compound  symmetry  case  measured  method  result
ordered In0.75Al0.25P  Pm  -  In0.75Al0.25P (alloy, P63mc): band gap 2.05 eV (nanostructure, 300 K, cathodoluminescence)  revPBE0  calculated lowest direct band-gap energy E_dir 2.633 eV
Al2BP3  I-4m2  +6.75% shear strain between [001] and [110]  -  HSE06  calculated lowest direct band-gap energy E_dir 1.783 eV
Ba2PbF6  Immm  +1.6% biaxial strain in the (010) plane, other dimensions held  -  HSE06  calculated lowest direct band-gap energy E_dir 6.729 eV; strain energy 4.155 meV atom⁻¹; mean in-plane stress (negative in compression) 2.103 GPa
B2PAs  I-42d  -  -  PBE0-1/3  calculated lowest direct band-gap energy E_dir 3.200 eV
Rb2AgInI4  P2/m  -  -  r2SCAN  calculated lowest direct band-gap energy E_dir 3.019 eV
rock-salt NaBr  -  -  band gap 7.1 eV  r2SCAN  calculated lowest direct band-gap energy E_dir 5.046 eV
NaLiBe2Sb2  P-3m1  +2.4% uniaxial strain along [11-20]  -  evGW0@r2SCAN  calculated lowest direct band-gap energy E_dir 2.096 eV
2H-CuAlO2  P63/mmc  +1% biaxial strain in the (11-20) plane  -  LDA  calculated lowest direct band-gap energy E_dir 2.448 eV
MgTa2O6  C2/m  -  MgTa2O6 (P42/mnm): optical gap 4.28 eV (at an unstated temperature, from the absorption edge in transmission, on a single crystal)  AM05  calculated lowest direct band-gap energy E_dir 4.519 eV
MgCdIn4O8  F-43m  -  -  HISS  calculated lowest direct band-gap energy E_dir 4.022 eV
CuAuGa2S4  I-4  on the lattice of CuAuAl2S4  -  LDA+SOC  calculated lowest direct band-gap energy E_dir 0.365 eV
BeO  P42/mnm  +1% biaxial strain in the (110) plane  unstrained BeO (P63mc): band gap 10.59 eV (ground-state structure, not zinc-blende)  LDA  calculated lowest direct band-gap energy E_dir 6.996 eV